formula  symmetry  system  measured  method  result
HfSn2S3Se3  R3, No. 146  with the lattice vectors of TiSn2S3Se3  -  r2SCAN  calculated direct band gap 1.161 eV
Al3As2Sb  P3m1, No. 156  -  -  r²SCAN0  calculated direct band gap 2.426 eV
Cs3ClBr2  P-3m1  -  -  HSE06  calculated direct band gap 5.551 eV
SnSiO4  Cmmm  -  -  SCAN  calculated direct band gap 2.946 eV
NaAg3ZrSe4  P-43m, No. 215  -  -  r²SCAN0  calculated direct band gap 3.580 eV
Li2Sr2PAs  P-6m2, No. 187  -  -  r2SCAN  calculated direct band gap 1.768 eV
MgAg2SnSe4  P-42m, No. 111  under uniaxial strain of +3% in the [001] direction  -  HSE06  calculated direct band gap 0.982 eV; elastic strain energy 2.225 meV atom⁻¹; applied uniaxial stress (σ > 0 for tension) 0.894 GPa
Pt3ZnO6  Cmmm, No. 65  -  -  HSE06  calculated direct band gap 1.264 eV
TlSb2O4Br  P4/mmm, No. 123  -  -  evGW0@r²SCAN  calculated direct band gap 2.748 eV; median ħω of optical transitions 6.509 eV
B1 NaF  -  -  band gap = 11.0 eV  HSEsol  calculated direct band gap 8.328 eV
RbLiSnCl6  P312, No. 149  -  -  HSE06  calculated direct band gap 4.515 eV
In3Al2P5  I-4m2  +2% biaxial strain in the (001) plane  In3Al2P5 (alloy, P63mc): band gap = 2.23 eV (nanostructure, 300 K, photoluminescence)  HSE06  calculated direct band gap 1.988 eV
RbNa4AuP2  R-3m, No. 166  -  -  HSE06  calculated direct band gap 1.387 eV
SrGaAlSe4  P4/nbm, No. 125  -  -  HSE06  calculated direct band gap 3.053 eV; hole conductivity effective mass (directional harmonic mean) 0.696 m₀; Hill-averaged shear modulus GH 19.44 GPa; polycrystalline Young's modulus (Hill) 48.30 GPa; single-crystal elastic constant C11 47.86 GPa; single-crystal elastic constant C12 19.86 GPa
K2LiIrH6  P-3m1, No. 164  -  -  PBEsol0+SOC  calculated direct band gap 5.155 eV
NaYAs2O7  C2, No. 5  under uniaxial strain of -1% in the [100] direction  -  HSE06  calculated direct band gap 5.893 eV
zinc-blende ZnSe  F-43m  -1.5% uniaxial strain along [111]  unstrained ZnSe (F-43m): band gap = 2.7 eV (bulk)  GLLB-SC  calculated direct band gap 2.225 eV
LaTaN2O  Fmm2, No. 42  -  LaTaN2O (alloy, Imma): band gap = 2.0 eV (optical measurement)  TASK  calculated direct band gap 2.232 eV
Sb3AsO4F4  P1  -  -  HSE06+D3(BJ)  calculated direct band gap 4.756 eV; hole conductivity effective mass (directional harmonic mean) 1.119 m₀
HfSi3C4  Amm2, No. 38  with the lattice vectors of TiSi3C4  -  HSE06  calculated direct band gap 2.563 eV
HgPbCl6  R-3, No. 148  with the lattice vectors of HgSnCl6  -  HSE06  calculated direct band gap 1.728 eV
Zn3MoO6  R3  +2% biaxial strain in the (0001) plane  -  RS-DDH  calculated direct band gap 3.846 eV
Pb2HfSnO6  Imm2  on the lattice of Pb2HfTiO6  -  HSE06  calculated direct band gap 3.018 eV
CaAl2Te4  P4/nbm, No. 125  biaxial ε∥ = +0.5%, (001) plane  -  r2SCAN  calculated direct band gap 1.798 eV